| formula | symmetry | system | theory | remark | atomic volume [Å^3/atom] | measured |
|---|---|---|---|---|---|---|
| Ga2AlPAs2 | P3m1 | - | GFN1-xTB (tight binding) | - | 22.8 | - |
| MgCd3TeSe3 | Cm | - | DFT-PBEsol | - | 29.2 | - |
| Al3Ni2Cr | P4/mmm | - | DFT-r2SCAN | not the ground state | 12.5 | - |
| V9S8 | P1 | - | DFT-PBEsol | - | 14.3 | - |
| Zn4Co3Fe | P4/mmm | - | SevenNet-0 (machine-learned potential) | - | 12.2 | - |
| Zn5CoFe4 | P4/mmm | - | SevenNet-l3i5 (machine-learned potential) | - | 12.6 | - |
| Nb5WCo4 | P4/mmm | - | PET-OMat-S (machine-learned potential) | doubtful: it relaxed to a cell whose proportions differ from the given one's by over 8% | 15.3 | - |
| Ni4PdIrGe4Si2 | I4mm | under biaxial strain of +1.6% in the (100) plane | MACE-MPA-0 (machine-learned potential) | - | 14.2 | - |
| AgHg2LaBi2 | P-3m1 | - | DFT-r2SCAN | - | 27.3 | - |
| Sn4LiNaCl10 | I422 | at a pressure of 6 GPa | DFT-PBEsol | - | 20.7 | - |
| CuNi | P3m1 | at a pressure of 2 GPa | MACE-MPA-0 (machine-learned potential) | - | 11.2 | - |
| Cr2Te2BrI | Pmm2 | ferromagnetic | rev-vdW-DF2 | - | 27.8 | - |
| NiCoV2Si2 | P-4m2 | under biaxial strain of -1% in the (001) plane | DFT-PBEsol | - | 13.0 | - |
| Bi2TeO6 | Aea2 | - | DFT-r2SCAN | - | 13.5 | - |
| Heusler SnCuNi2 | - | - | optB88-vdW | - | 13.6 | volume 13.05 Å³/atom (diffraction) |
| CuCo3 | P-6m2 | under biaxial strain of -1.6% in the (0001) plane | DFT-PBEsol | - | 10.4 | - |